First-principles data

We ran DFT (PBE) on NaSr2O6I in Fm-3m and found that its computed minimum vertical band gap is 2.346 eV.
When AlBAs2 in P3m1 is calculated with PBE+D3, the computed minimum vertical band gap is 0.267 eV.
Experimentally, CsAuI3 (I4/mmm) has an optical gap of 1.31 eV (distorted perovskite, optical reflectivity). We ran DFT (PBE) on mixed-valence perovskite CsAuI3 and found that its computed minimum vertical band gap is 0.727 eV.
We ran HSE03 on ThGeO4 in I41/a (+0.75% biaxial strain in the (001) plane) and found that its computed minimum vertical band gap is 5.761 eV.
In experiments on PbCl2 (Pnma), the band gap is 4.86 eV (probably a direct gap, at an unstated temperature, from optical spectra, on microcrystals embedded in NaCl). We ran DFT (r2SCAN) on PbCl2 in Fm-3m (+3% uniaxial strain along [110], other dimensions held) and found that its computed minimum vertical band gap is 4.253 eV.
When CSi9 in I-4 (+3% shear strain between [100] and [001]) is calculated with HSE03, the computed minimum vertical band gap is 1.461 eV.
Experimentally, NaBiTi2O6 (alloy, R3c) has a band gap of 3.26 eV (diffuse reflectance). When NaBiTi2O6 in P4mm is calculated with DFT (LDA), the computed minimum vertical band gap is 2.349 eV.
When K2AuAs in Cmcm is calculated with GW (G0W0@PBEsol), the computed minimum vertical band gap is 1.564 eV.
We ran HSE06+D3(BJ) on Ga3P2As in P3m1 (on the lattice of In3P2As) and found that its computed minimum vertical band gap is 0.335 eV.
When HgO in P3221 (+1.5% uniaxial strain along [1-100]) is calculated with PBE+D3, the computed minimum vertical band gap is 0.751 eV.
When CsKAgLaCl6 in F-43m is calculated with HSE06@PBE, the computed minimum vertical band gap is 5.780 eV.
When WMo3Se2Te6 in P-6m2 (+3.38% shear strain between [11-20] and [1-100]) is calculated with PBE0@PBE, the computed minimum vertical band gap is 1.762 eV.
When a sheet of ZrS2 is calculated with DFT (PBEsol), the computed minimum vertical band gap is 1.626 eV.
We ran HSEsol on ordered Sc0.75Al0.25N in Cmmm (+0.8% biaxial strain in the (001) plane) and found that its computed minimum vertical band gap is 1.274 eV.
We ran DFT (LDA) on Pb2HfSnO6 in P4/mmm and found that its computed minimum vertical band gap is 2.382 eV.
We ran B3LYP on Zr2TiSiO8 in I-4m2 (-1% biaxial strain in the (001) plane) and found that its computed minimum vertical band gap is 5.446 eV.